DFT results

beta-Ge3N4 [P63/m] | r2SCANh | calculated energy gap 3.59 eV
ordered In₀.₆Ga₀.₂Al₀.₂P [Cm] | PET-OMat-S (machine-learned potential) | enthalpy of formation -0.34 eV per atom
HgBe3S2Se2 [Pmm2], -0.8% biaxial strain in the (001) plane | PBEsol | minimum optical phonon frequency ω_min at the Γ point (imaginary modes negative) 30.54 1/cm | mean high-frequency relative permittivity 7.074 | n_avg (long-wavelength limit, mean over directions) 2.660
MgHg3S2Te2 [R3m], +2% biaxial strain in the (0001) plane, other dimensions held | PBEsol | total energy per atom referenced to zero strain 7.259 meV per atom | mean in-plane stress σ_∥ (positive = tensile) 1.889 GPa
ZrAl₂Ga [P4/mmm] | optB86b-vdW | DOS within ~0.2 eV of E_F 0.458 states/eV per atom | mean Fermi velocity ⟨v_F⟩ 7.198 10⁵ m/s
AgHg₂ScSe₄ [I-42m] | PBEsol | B_0 54 GPa
ZnPb₅Se₆ [C2/m] | SOGGA11-X | calculated energy gap 2.70 eV
RuIr₃ [Cmmm] | vdW-DF3-opt2 | DOS within ~0.2 eV of E_F 0.922 states/eV per atom | mean Fermi velocity ⟨v_F⟩ 6.426 10⁵ m/s | energy relative to the I4/mmm phase 7.23 meV per atom
HfZr₅Al₃N₃ [Cm], with the lattice vectors of HfZr₅Ga₃N₃ | PET-OMat-S (machine-learned potential) (remark: without LO-TO splitting) | highest Γ-point phonon frequency 519 1/cm
BeHg₃S₄ [I-42m], -1% (001) biaxial strain | HSE06 | a-axis lattice constant 5.594 Å | unit-cell parameter c 11.33 Å | density ρ 6.920 g cm⁻³ | ⟨d_NN⟩ 2.284 Å | min. Hg–1NN distance 2.547 Å | maximum first-shell bond length around mercury 2.565 Å
KRbLaYTe₂S₂ [P2/m] | HSE06 | enthalpy of formation -1.83 eV per atom
3R-tungsten(IV) sulfide, uniaxial strain ε = +2.4% along [1-100] | GFN1-xTB (tight binding) (remark: doubtful: it relaxed to a cell whose proportions differ from the given one's by over 8%) | calculated direct gap E_g,dir 1.928 eV; vs measured: unstrained WS2 (3R, R3m): smallest direct gap = 2.06 eV (77 K, A exciton transition energy, exciton binding not added)
Sn5PbS2Se2Te2 [Amm2] | HSE06 | average volume per atom 28.9 Å3/atom
double perovskite K₂LiAlH₆, (001)-plane biaxial strain: +1.6%, cell clamped out of plane | HSEsol | calculated energy gap 3.24 eV
ordered GaTe₀.₅S₀.₅ [P-3m1] | LDA | average volume per atom 24.6 Å3/atom
BaPdZnIn [R3m] | r2SCAN+rVV10 | DOS within ~0.2 eV of E_F 0.493 states/eV per atom | mean Fermi velocity ⟨v_F⟩ 5.077 10⁵ m/s
CaYPt₂ [P4/mmm], uniaxial strain ε = -1.5% along [001] | PBEsol | DOS within ~0.2 eV of E_F 0.411 states/eV per atom | mean Fermi velocity ⟨v_F⟩ 7.200 10⁵ m/s | total energy per atom referenced to zero strain 1.111 meV per atom | uniaxial stress σ (positive in tension) -1.280 GPa
ordered Sc₀.₈₇₅Al₀.₁₂₅N [I4/mmm] | HSE06 | average volume per atom 11.0 Å3/atom
Ba₂MgSe₂I₂ [I4/mmm] | PBEsol | static k value 15.1
HfNb₂O₇ [Pa-3] | HSE06 | calculated direct gap E_g,dir 5.295 eV
SrSn₂S₃ [I4/mmm] | HSE06 (remark: doubtful: the k-mesh, or the interpolation on it, may be too coarse) | strong-absorption onset (α = 10 μm⁻¹) 1.170 eV
ZrTiSi [I4/mmm] | LDA (remark: doubtful: it includes the strain energy of another functional's geometry) | enthalpy of formation -0.82 eV per atom
Mg2HfO4 [Fd-3m], at 8 GPa | PBEsol | calculated energy gap 4.59 eV
zinc metasilicate [R3c] | HSE06 | average volume per atom 8.4 Å3/atom; vs measured: ZnSiO3 (C2/c): volume = 11.05 Å³/atom (diffraction)